First-principles data

hybrid DFT (HSE06) gives Ba2SiTe5 (Cm) a theoretical lowest direct bandgap of 0.93 eV, a bandgap calculated with spin–orbit coupling (SOC) of 0.74 eV and a theoretical smallest same-k valence-to-conduction gap with SOC of 0.92 eV. hybrid DFT (HSE06) predicts that trigonal LaBiO$_2$S (P3m1, #156) has a theoretical lowest direct bandgap of 3.90 eV, a bandgap calculated with spin–orbit coupling (SOC) of 2.68 eV and a theoretical smallest same-k valence-to-conduction gap with SOC of 3.11 eV. hybrid DFT (HSE06) predicts that triclinic C$_{18}$H$_{17}$N$_3$OS (P$\bar{1}$, #2) has a theoretical lowest direct bandgap of 3.70 eV and a bandgap calculated with spin–orbit coupling (SOC) of 3.62 eV. hybrid DFT (HSE06) predicts that monoclinic CsMgGaBr$_4$ (P2$_1$/m, #11) has a theoretical lowest direct bandgap of 3.91 eV and a bandgap calculated with spin–orbit coupling (SOC) of 3.89 eV. r2SCAN+U gives orthorhombic Rb$_2$PuCl$_5$ (Pnma, #62) a theoretical lowest direct bandgap of 1.87 eV and a bandgap calculated with spin–orbit coupling (SOC) of 1.70 eV. hybrid DFT (HSE06) predicts that NaBa2AgH6 (Fm-3m) has a theoretical lowest direct bandgap of 1.84 eV and a bandgap calculated with spin–orbit coupling (SOC) of 1.84 eV. hybrid DFT (HSE06) predicts that CsTlTiF6 (P312) has a theoretical lowest direct bandgap of 5.33 eV, a bandgap calculated with spin–orbit coupling (SOC) of 5.26 eV and a theoretical smallest same-k valence-to-conduction gap with SOC of 5.30 eV. hybrid DFT (HSE06) gives ScP2O7 (P21) a theoretical lowest direct bandgap of 0.54 eV. hybrid DFT (HSE06) predicts that NaTaN2 (R-3m) has a theoretical lowest direct bandgap of 2.92 eV, a bandgap calculated with spin–orbit coupling (SOC) of 2.18 eV and a theoretical smallest same-k valence-to-conduction gap with SOC of 2.81 eV. DFT (r2SCAN) predicts that fluorite-type barium fluoride has a theoretical lowest direct bandgap of 7.52 eV. Experimentally, it has a smallest direct gap of 11.0 eV (far-UV reflectance). hybrid DFT (HSE06) gives orthorhombic BaSi$_2$O$_2$N$_2$ (Pbcn, #60) a theoretical lowest direct bandgap of 4.44 eV and a bandgap calculated with spin–orbit coupling (SOC) of 4.44 eV. As measured, BaSi2O2N2 (phase not stated) has a band gap of 6.6 eV. hybrid DFT (HSE06) gives orthorhombic CsTlPdBr$_4$ (Pmmm, #47) a theoretical lowest direct bandgap of 2.35 eV, a bandgap calculated with spin–orbit coupling (SOC) of 2.28 eV and a theoretical smallest same-k valence-to-conduction gap with SOC of 2.32 eV. hybrid DFT (HSE06) predicts that SbSiTe3 (R-3) has a theoretical lowest direct bandgap of 0.92 eV, a bandgap calculated with spin–orbit coupling (SOC) of 0.66 eV and a theoretical smallest same-k valence-to-conduction gap with SOC of 0.66 eV. In experiments on it, the band gap is 0.6 eV (powder, optical absorption edge). hybrid DFT (HSE06) gives Li4CrO4 (Cmcm) a theoretical lowest direct bandgap of 3.58 eV. hybrid DFT (HSE06) gives tetragonal Cu$_4$Te$_5$O$_{12}$Cl$_4$ (P4/n, #85) a theoretical lowest direct bandgap of 3.61 eV and a bandgap calculated with spin–orbit coupling (SOC) of 3.60 eV. hybrid DFT (HSE06) gives orthorhombic Mg$_2$TaN$_3$ (Cmc2$_1$, #36) a theoretical lowest direct bandgap of 4.33 eV, a bandgap calculated with spin–orbit coupling (SOC) of 4.14 eV and a theoretical smallest same-k valence-to-conduction gap with SOC of 4.30 eV. hybrid DFT (HSE06) predicts that Cs2Li2PuS4 (C2/m) has a theoretical lowest direct bandgap of 2.09 eV. hybrid DFT (HSE06) predicts that orthorhombic BaMn$_2$O$_4$(O$_2$)$_2$ (Fddd, #70) has a theoretical lowest direct bandgap of 2.29 eV. hybrid DFT (HSE06) predicts that orthorhombic Sr$_2$BiGaS$_5$ (Cmc2$_1$, #36) has a theoretical lowest direct bandgap of 2.63 eV, a bandgap calculated with spin–orbit coupling (SOC) of 2.15 eV and a theoretical smallest same-k valence-to-conduction gap with SOC of 2.47 eV. hybrid DFT (HSE06) gives orthorhombic Ba$_2$MgAs$_2$ (Cmc2$_1$, #36) a theoretical lowest direct bandgap of 1.56 eV and a bandgap calculated with spin–orbit coupling (SOC) of 1.42 eV. DFT (r2SCAN) gives trigonal CsRbRuF$_6$ (P312, #149) a theoretical lowest direct bandgap of 0.70 eV. hybrid DFT (HSE06) gives monoclinic Cs$_5$S$_2$F (C2/c, #15) a theoretical lowest direct bandgap of 3.27 eV and a bandgap calculated with spin–orbit coupling (SOC) of 3.27 eV. hybrid DFT (HSE06) predicts that Na2SnO3 (C2/c) has a theoretical lowest direct bandgap of 4.43 eV, a bandgap calculated with spin–orbit coupling (SOC) of 4.39 eV and a theoretical smallest same-k valence-to-conduction gap with SOC of 4.43 eV. Experimentally, it has a band gap of 4.2 eV (powder, diffuse reflectance at room temperature). hybrid DFT (HSE06) predicts that monoclinic Na$_2$Pb$_2$O$_3$ (C2/m, #12) has a theoretical lowest direct bandgap of 2.72 eV, a bandgap calculated with spin–orbit coupling (SOC) of 2.27 eV and a theoretical smallest same-k valence-to-conduction gap with SOC of 2.74 eV. hybrid DFT (HSE06) predicts that CdClF (R-3m) has a theoretical lowest direct bandgap of 4.59 eV and a bandgap calculated with spin–orbit coupling (SOC) of 4.54 eV. hybrid DFT (HSE06) predicts that trigonal Pb$_3$MgTa$_2$O$_9$ (P$\bar{3}$m1, #164) has a theoretical lowest direct bandgap of 3.74 eV, a bandgap calculated with spin–orbit coupling (SOC) of 3.35 eV and a theoretical smallest same-k valence-to-conduction gap with SOC of 3.35 eV. hybrid DFT (HSE06) predicts that monoclinic RbCdScS$_3$ (P2$_1$/m, #11) has a theoretical lowest direct bandgap of 3.20 eV and a bandgap calculated with spin–orbit coupling (SOC) of 3.19 eV. r2SCAN+U predicts that orthorhombic MnCr$_2$TeO$_8$ (Cmmm, #65) has a theoretical lowest direct bandgap of 0.61 eV and a bandgap calculated with spin–orbit coupling (SOC) of 0.30 eV. r2SCAN+U gives monoclinic In$_5$Np$_2$Cl$_{12}$ (C2/m, #12) a theoretical lowest direct bandgap of 1.38 eV and a bandgap calculated with spin–orbit coupling (SOC) of 0.45 eV. hybrid DFT (HSE06) gives orthorhombic Na$_3$SrEu$_2$Sb$_2$As (Amm2, #38) a theoretical lowest direct bandgap of 1.15 eV. r2SCAN+rVV10 gives orthorhombic Na$_2$SnSiS$_4$ (Pmn2$_1$, #31) a theoretical lowest direct bandgap of 2.64 eV and a bandgap calculated with spin–orbit coupling (SOC) of 2.36 eV. hybrid DFT (HSE06) gives RbTl2VBr6 (R-3) a theoretical lowest direct bandgap of 2.59 eV and a bandgap calculated with spin–orbit coupling (SOC) of 2.48 eV.